Simulation summary

With PBE, we obtain for orthorhombic Cs4S2SnTe2 (Cmm2, orthorhombic) (remark: doubtful: it includes the strain energy of another functional's geometry) an E_mix (ref. Cs4SnS4 and Cs4SnTe4, both P-43m) of 19.36 meV/atom.

Calculations on a (010)-oriented film of GeSiW (about 8 Å thick ({001} on the underlying tetragonal axes), with Pd for the outermost Ge) with LDA yield an electronic DOS in a window of about ±0.2 eV centered on the Fermi energy of 0.559 states/eV per atom.

Calculations on triclinic GaInN4O2P2 (P1, triclinic) with PBEsol yield an E_f of -0.8 eV per atom.

Calculations on monoclinic CN3Zr4 (C2/m, monoclinic) with PBEsol yield a V/N of 12 Å³ per atom.

With revPBE+D3(BJ), we obtain for the wurtzite InP (10-10) surface (P6_3mc, hexagonal) (7.3 Å film) (remark: doubtful: it includes the strain energy of another functional's geometry) a surface energy γ of 0.8 J/m^2. In experiments on InP (F-43m), the surface energy is 0.86 J/m² ((110) face, fracture surface energy).

With LDA, we obtain for the (11-20) surface of TiNbC2 (R-3m) (4.6 Å film) a vacuum work function of 4.3 eV.

With rev-vdW-DF2, we obtain for a C_N center in orthorhombic BN (Fmm2, orthorhombic) (under +0.75% of biaxial strain in the (010) plane, 1 in 12) a lattice parameter along the a axis of 2.531 Å, a unit-cell parameter b of 6.511 Å, a cell length c of 4.377 Å, an average distance from the impurity site to the 3 nearest atoms of 1.515 Å and a ΔV/V (per-atom volumes) of -0.742 %.

Calculations on a Ge_Ga center in hexagonal GaS (under +0.8% of biaxial strain in the (0001) plane, 1 in 16) with PBE+D3(BJ) (remark: doubtful: the moment doesn't fit the electron count, so bands are partly filled on this k-mesh) yield a calculated largest energy gap near the Fermi level of 0.520 eV and a calculated HOMO-LUMO energy gap ΔEHL of 0.000 eV. Measurements on undoped GaS (P63/mmc) find a band gap of 2.5 eV.

With r²SCAN, we obtain for a Cu_W^{×} center (6-fold site) in monoclinic CuGaO8W2 (P2, monoclinic) (24-atom cell) a net spin magnetization integrated over the cell of 1 μ_B and a largest atomic spin magnetic moment of 0.967 μ_B.

Calculations on ε-NTa (P-62m, hexagonal) with MACE-MPA-0 (machine-learned potential) yield a V/N of 11 Å³ per atom. In experiments on it, the volume is 11.34 Å³/atom (diffraction).

With PBEsol, we obtain for rhombohedral Li2NbO6Ta (R3, rhombohedral) a ρ_calc of 6.062 g/cc, an average nearest-neighbor distance ⟨dNN⟩ of 1.932 Å, a lattice parameter along the a axis of 5.138 Å, a cell length c of 13.79 Å, an avg. distance from Ta to its 6 NNs of 1.994 Å and an avg. distance from Nb to its 6 NNs of 1.991 Å.

Calculations on a S_V^{×} center in a sheet of S2V (36-atom cell) with PBE yield an electronic DOS in a window of about ±0.4 eV centered on the Fermi energy of 0.517 states/eV per atom, a spin polarization around the Fermi energy of -1.55 %, a net spin magnetization integrated over the cell of 4.717 μ_B and a largest atomic spin magnetic moment of 0.555 μ_B.